cubic Nb3Sb [Pm-3n, No. 223], +1% uniaxial strain along [110] by DFT (PBE) -> density 8.976 g cm⁻³, mean nearest-neighbor separation 2.721 Å, shortest center-to-vertex distance in the Sb coordination polyhedron 2.952 Å, longest Sb–neighbour distance in the first coordination sphere 2.974 Å, mean strain normal to the load axis -0.302 % [observed: unstrained Nb3Sb (β-W, Pm-3n): density 9.126 g/cm³]
tetragonal Sc2AsPO8 [I-4m2, No. 119], -0.75% biaxial strain in the (001) plane by DFT (PBEsol) -> theoretical lowest direct band-gap energy E_dir 4.122 eV
CoNi4Si10 [R-3m], -1.5% uniaxial strain along [0001] by DFT (PBE) -> V/N 13.2 Å3/atom
monoclinic Cu3PS4 [Pc, No. 7] by rSCAN -> N(E) within ~0.4 eV of EF 0.459 states/eV per atom
Zr2SSeTe2 [P3m1], +2.25% shear strain between [11-20] and [1-100] by PBE+D3(BJ) -> mean nearest-neighbor separation 2.701 Å, shortest center-to-vertex distance in the Te coordination polyhedron 2.892 Å, longest Te–neighbour distance in the first coordination sphere 2.926 Å
chalcopyrite CuInSe2, at 0.5 GPa by DFT (PBE) (remark: without LO-TO splitting) -> highest optical phonon frequency at Γ 200 cm⁻¹ [observed: CuInSe2 (I-42d) at ambient pressure: highest zone-centre phonon 212 cm⁻¹ (unpolarised far-infrared reflectivity)]
hexagonal LaAl2P [P6222, No. 180] by MACE-MPA-0 (machine-learned potential) (remark: without LO-TO splitting) -> highest optical phonon frequency at Γ 384 cm⁻¹
tetragonal NaMgAs [P4/nmm, No. 129] by DFT (PBEsol) -> V/N 22.8 Å3/atom [observed: volume 23.26 Å³/atom (diffraction)]